Computed values

MgSiO3 [P21/c, no. 14], biaxially strained by +1% in the (100) plane by r²SCAN => atomic volume 11 Å³ per atom [experimental value: unstrained MgSiO3 (Pbca): volume 10.42 Å³/atom (diffraction)]
WSi [P213] by PBEsol => electronic density of states near the Fermi level (within about 0.2 eV) 0.574 states/eV per atom
Ta3VNi2 [Fmm2] by PBEsol => heat of formation -0.2 eV/atom
ordered Sn0.5Si2.5N4 [Pm, no. 6], [010]–[001] shear strain: +6.75% by G0W0+BSE => electron–hole binding energy of the lowest direct excitonic state 0.570 eV, optical gap (lowest bright exciton) 4.641 eV, R(589 nm) 13.49 %, n(589 nm) 2.161
CaScMg4Cu4 [P-1, no. 2] by PBEsol => heat of formation 0.0 eV/atom
Ti2In3 [Fdd2, no. 43] by mBEEF (remark: doubtful: it includes the strain energy of another functional's geometry) => heat of formation -0.1 eV/atom
MoCoSi [Pnma] by PBEsol => bulk modulus 263 GPa
Zr5WZn2 [I4/mmm], -1% biaxial strain in the (110) plane by HSE03+SOC => computed band gap 0.0 eV
RaSnCl6 [R-3] by r²SCAN => electron effective mass m* 0.70 m0
Ag2Cu2TiS4 [I-42m, no. 121] by LDA => m_h* (harmonic average over directions) 0.995 m0
BP [P63/mmc, no. 194], biaxially strained by -1.5% in the (0001) plane by B1WC => computed direct band gap 1.403 eV [experimental value: BP (F-43m): smallest direct gap 4.25 eV (film, photo- and electroreflectance)]
Y12AlSn3 [P4/mmm], +3.38% shear strain between [110] and [001] by PBEsol => electronic density of states near the Fermi level (within about 0.4 eV) 1.191 states/eV per atom, strain energy E_s 3.700 meV per atom, shear stress τ 1.308 GPa
NbMoSi [Pnma, no. 62], at 5 GPa by vdW-DF2 => electronic density of states near the Fermi level (within about 0.4 eV) 0.678 states/eV per atom
Rh4AgCu [Amm2, no. 38] by HISS => computed band gap 0.0 eV
HfSn4S4Se6 [P3m1], +2% biaxial strain in the (0001) plane, other dimensions held by HSE06+D3(BJ) => computed band gap 1.4 eV
ZnAu [P4/mmm, no. 123], constrained to the TaAu lattice by r²SCAN => elastic Debye temperature θ_D 115.1 K